Computed values

## InGaSeTe (Fmmm, #69), -0.75% uniaxial strain along [010]
GGA-PBEsol results
volume: 26.7 Å³ per atom

## PbAl2HfO6 (I-42m)
GGA-PBEsol results
volume: 10.3 Å³ per atom

## SiO2 (P212121), +0.75% biaxial strain in the (100) plane
GGA-PBE results
volume: 15.5 Å³ per atom
measured: unstrained SiO2 (P212121): volume = 15.57 Å³/atom (diffraction)

## LiPb<sub>2</sub>O<sub>6</sub>I (Fm-3m, #225)
GGA-PBE results
volume: 13.2 Å³ per atom

## CsInS2 (I4/mcm)
MACE-MPA-0 (machine-learned potential) results
volume: 32.1 Å³ per atom

## W<sub>2</sub>AuAl<sub>5</sub> (P4/mmm, #123)
PET-OMAD-S (machine-learned potential) results
volume: 15.3 Å³ per atom

## Pt<sub>2</sub>GeSi<sub>2</sub> (I4/mmm, #139)
MACE-MPA-0 (machine-learned potential) results
remark: doubtful: it relaxed to a cell whose proportions differ from the given one's by over 8%
volume: 16.7 Å³ per atom

## EuCrSi<sub>3</sub> (P6<sub>3</sub>mc, #186)
PBE+U results
volume: 17.3 Å³ per atom